Formula  Symmetry  experiment  Method  Debye temperature ΘD from the average sound velocity [K]
RbIn3I4  Cmmm  -  AM05  108.0
orthorhombic Cd2Ba  Imma, no. 74  -  HSE06  92.86
tetragonal RuTaHf2  P4/mmm, no. 123  -  PBEsol  295.7
orthorhombic ordered Al0.25Ga0.75N  Pmm2, no. 25  -  GFN1-xTB (tight binding)  476.6
orthorhombic PtTaSi  Cmcm, no. 63  PtTaSi (Pnma): Debye temperature = 318 K (polycrystal, calorimetric, low-temperature specific heat)  PET-OMat-S (machine-learned potential)  318.0
HgZn3Se4  P-4m2  -  PBEsol  228.9
rhombohedral MgGe2  R-3m, no. 166  -  PBEsol  303.6
monoclinic Al6NP3As2  Pm, no. 6  -  MACE-MPA-0+D3(BJ) (machine-learned potential)  433.5